DFT results

DFT (r2SCAN) run on Ga5Al2N7 [No. 44], Imm2 configuration, 43% heteroatomic pairs finished: ρ_calc = 5.333 g cm⁻³, mean nearest-neighbor separation = 1.918 angstrom, cell parameter a = 3.159 angstrom, unit-cell edge length b = 22.12 angstrom, c lattice constant = 4.462 angstrom
HSE06+D3 run on C2CdN2 [No. 136] finished: ρ_calc = 2.834 g cm⁻³, mean nearest-neighbor separation = 1.367 angstrom, cell parameter a = 7.118 angstrom, c lattice constant = 3.803 angstrom, mean Cd-site bond distance (CN = 2) = 2.192 angstrom [expt.: C2CdN2 (Pn-3m): density 2.23 g/cm³]
DFT (PBEsol) run on Rb2Na2Au2SbP [No. 6] finished: ρ_calc = 5.611 g cm⁻³, mean nearest-neighbor separation = 2.854 angstrom, cell parameter a = 5.837 angstrom, unit-cell edge length b = 5.935 angstrom, c lattice constant = 6.817 angstrom, lattice angle β of the conventional cell = 106.9 deg
rVV10 run on tin monosulfide [No. 11] finished: ρ_calc = 4.889 g cm⁻³, mean nearest-neighbor separation = 2.671 angstrom, cell parameter a = 4.269 angstrom, unit-cell edge length b = 4.123 angstrom, c lattice constant = 6.061 angstrom, lattice angle β of the conventional cell = 106.3 deg [expt.: SnS (herzenbergite, Pnma): density 5.22 g/cm³]
DFT (PBEsol) run on Re2Ir3Zn [No. 123] finished: ρ_calc = 19.95 g cm⁻³, mean nearest-neighbor separation = 2.665 angstrom, cell parameter a = 2.741 angstrom, c lattice constant = 11.24 angstrom, mean Re-site bond distance (CN = 12) = 2.708 angstrom
DFT (PBEsol) run on UPd4Sn [No. 216] finished: ρ_calc = 12.38 g cm⁻³, mean nearest-neighbor separation = 2.799 angstrom, cell parameter a = 7.487 angstrom, mean Pd-site bond distance (CN = 6) = 2.647 angstrom
DFT (PBEsol) run on NiPt2Cu3 [No. 47] finished: ρ_calc = 14.14 g cm⁻³, mean nearest-neighbor separation = 2.555 angstrom, cell parameter a = 2.678 angstrom, unit-cell edge length b = 3.541 angstrom, c lattice constant = 7.923 angstrom, mean Ni-site bond distance (CN = 12) = 2.636 angstrom
DFT (r2SCAN) run on LiTa3O8 [P21/c] finished: ρ_calc = 8.200 g cm⁻³, mean nearest-neighbor separation = 1.912 angstrom, cell parameter a = 7.463 angstrom, unit-cell edge length b = 5.045 angstrom, c lattice constant = 15.27 angstrom, lattice angle β of the conventional cell = 107.3 deg [expt.: a = 7.41, b = 5.1, c = 15.12 Å (rotation and Weissenberg X-ray photographs, on the paper's own axes)]